DFT results

crystal & symmetry & case & functional & remark & result & measured \\
\hline
MgBe2S3 & Cc & - & r2SCAN+rVV10 & - & lattice thermal conductivity κ_a at room temperature from r2SCAN BTE calculations 22.19 W/m·K; κ_lat,b (300 K, BTE, r2SCAN) 19.92 W/m·K; lattice thermal conductivity along the c axis at room temperature (BTE, r2SCAN) 21.46 W/m·K; phonon MFP at 50% of cumulative κ_L at room temperature from the Boltzmann transport equation with r2SCAN 139.1 nm; directionally averaged lattice thermal conductivity κ_l at room temperature for a monoisotopic composition (Peierls–Boltzmann equation, r2SCAN) 21.25 W/m·K; 4-phonon to total scattering rate ratio for heat-carrying modes (phonon BTE, r2SCAN, 300 K) 5.0 % & - \\
B2 Cs2 Hf1 O9 W1 & Pna2₁ & - & r2SCAN meta-GGA & - & D_calc 4.72 g cm⁻³; energy above the lowest-energy combination of other phases 28 meV/atom; cohesion energy 6.30 eV per atom & - \\
bcc Ag & - & - & r2SCAN meta-GGA & - & D_calc 10.29 g cm⁻³; energy above the lowest-energy combination of other phases 30 meV/atom; cohesion energy 2.84 eV per atom; DOS(E_F) 0.27 per eV per atom & Ag (Fm-3m): cohesive energy = 284 kJ/mol (heat of sublimation); Ag (cubic, Fm-3m): density = 10.49 g/cm³ \\
YPtSb & F-43m & - & HSEsol & - & heat of formation -1.4 eV per atom & - \\
Cl6 F8 Nb1 O2 Te2 V1 & Pm & - & r2SCAN meta-GGA & - & calculated energy gap 3.1 eV & - \\
O3 Ra1 Tc1 & Pm-3m & - & r2SCAN meta-GGA & - & bulk modulus B_0 176 GPa & - \\
beta-ZrI₂ & - & - & r2SCAN meta-GGA & - & bulk modulus B_0 17 GPa & - \\
Cr1 S3 Si1 & C2/m & - & HSE06 hybrid DFT & - & calculated lowest direct bandgap 2.43 eV & - \\
In1 O1 Ti3 & Pm-3m & - & r2SCAN meta-GGA & the magnetic order is undecided & magnetization M 0.6 μB per atom & - \\
Cu1 Li2 Sb1 & F-43m & temperature: 300 & derived from AMSET without the carriers' screening of phonons (r2SCAN's bands fitted to HSE06's, with spin-orbit coupling), and from the phonons' Boltzmann equation (r2SCAN+rVV10) & - & ZT_max (p-type, T = 600 K, κ_ph scaled from 300 K) 0.55 & - \\
Al1 Ca1 F1 O4 Sr2 & Fmmm & - & r2SCAN meta-GGA & - & lattice thermal conductivity κ_a at room temperature from r2SCAN BTE calculations 2.31 W/m·K; κ_lat,b (300 K, BTE, r2SCAN) 2.42 W/m·K; lattice thermal conductivity along the c axis at room temperature (BTE, r2SCAN) 2.38 W/m·K; phonon MFP at 50% of cumulative κ_L at room temperature from the Boltzmann transport equation with r2SCAN 8.6 nm; directionally averaged lattice thermal conductivity κ_l at room temperature for a monoisotopic composition (Peierls–Boltzmann equation, r2SCAN) 2.37 W/m·K; 4-phonon to total scattering rate ratio for heat-carrying modes (phonon BTE, r2SCAN, 300 K) 17.1 % & - \\
TaBO4 & I41/amd & temperature: 300 & Boltzmann equation in r2SCAN & - & r2SCAN BTE lattice thermal conductivity at room temperature, averaged over x, y and z 45.99 W/m·K; lowest directional κ_L at room temperature (r2SCAN, phonon BTE) 43.05 W/m·K; anisotropy factor κ_lat(max)/κ_lat(min) at room temperature from the BTE with the r2SCAN meta-GGA 1.20; mean phonon Γ/ω at room temperature (r2SCAN BTE) 0.65 %; off-diagonal share of the lattice thermal conductivity at room temperature from r2SCAN Boltzmann transport 0.99 % & - \\
In2 Mg1 S4 & P2/m & - & a learned potential, on a structure that the potential relaxed and DFT didn't & - & equilibrium volume V_0 from ML force field relaxation only (no DFT relaxation) 20.55 Å^3/atom; MLIP formation energy (MLIP-relaxed structure, no DFT relaxation) -0.963 eV per atom; machine-learned force field energy above the hull of competing phases (MLFF-optimised geometry, not optimised by DFT) 81 meV/atom & In2 Mg1 S4 (Fd-3m): volume = 21.80 Å³/atom (diffraction) \\
Cd1 Na4 P2 & P2₁/m & - & r2SCAN+rVV10 & - & shear modulus of elasticity 17 GPa; elastic modulus 42 GPa & - \\
NbF4 & I4/mmm & - & r2SCAN+rVV10 & - & V/N 13 Å^3/atom & - \\
Mo10 Pb1 Re2 S10 Se6 Th1 & P-1 & - & r2SCAN meta-GGA & - & bulk modulus B_0 86 GPa & - \\
ordered Hg₀.₇₅Cd₁.₂₅AsBr & P2/m & - & r2SCAN+rVV10 & - & m*_DOS,h 0.84 m₀; smallest splitting between the lowest and next conduction bands near the conduction band minimum 1.02 eV; effective electron mass m_n* in the direction of lowest mass 0.11 m₀; effective electron mass m_n* in the direction of largest mass 0.31 m₀; energy of the next band above the CBM at the same k-point, relative to the CBM 1.17 eV; smallest energy separation to the next band among states near the valence band maximum 0.15 eV & - \\
Ba1 Cu4 Pr3 & P-6m2 & - & r2SCAN+rVV10 & - & maximum phonon frequency ω_max at the Gamma point (no NAC) 207 cm-1; lowest optical phonon frequency 19 cm-1; vibrational frequency of barium moving in phase with its own copies 34 cm-1 & - \\
As1 Rh1 Zr1 & F-43m & temperature: 300 & r2SCAN meta-GGA & - & LTC in the direction of easiest heat flow at room temperature from the phonon Boltzmann equation at the r2SCAN level 23.16 W/m·K; directionally averaged lattice thermal conductivity κ_l at room temperature for a monoisotopic composition (Peierls–Boltzmann equation, r2SCAN) 23.65 W/m·K; 4-phonon to total scattering rate ratio for heat-carrying modes (phonon BTE, r2SCAN, 300 K) 6.7 %; phonon MFP at 50% of cumulative κ_L at room temperature from the Boltzmann transport equation with r2SCAN 44.9 nm; lattice thermal conductivity κ_a at room temperature from r2SCAN BTE calculations 23.16 W/m·K; κ_lat,b (300 K, BTE, r2SCAN) 23.16 W/m·K & - \\
Cl24 Ge4 Pd1 Rb6 & C2/m & - & the Bethe-Salpeter equation (on r2SCAN's bands) & - & BSE binding energy of the lowest singlet exciton 2.399 eV; singlet–triplet energy gap ΔE_ST 550.8 meV; energy spacing from the lowest singlet exciton (S_1) to the first nondark one 1976 meV & - \\
6H-SiC & P6₃mc & (20-23)-oriented surface & r2SCAN meta-GGA & may be polar & surface energy γ 3.6 J/m^2 & SiC (phase not stated): mean surface energy = 2.8 J/m² (ceramic) \\
Li1 Nd1 O2 & P2₁/c & - & DD-r2SCANH & 4f levels left out & lowest direct band-to-band transition energy minus band gap in DD-r2SCANH 0.33 eV & - \\
Pd1 Pt4 S5 & Cccm & - & HSE06 hybrid DFT & - & calculated energy gap 1.4 eV & - \\
Co2 Ni5 Si14 & C2/m & - & r2SCAN meta-GGA & - & V/N 13 Å^3/atom & - \\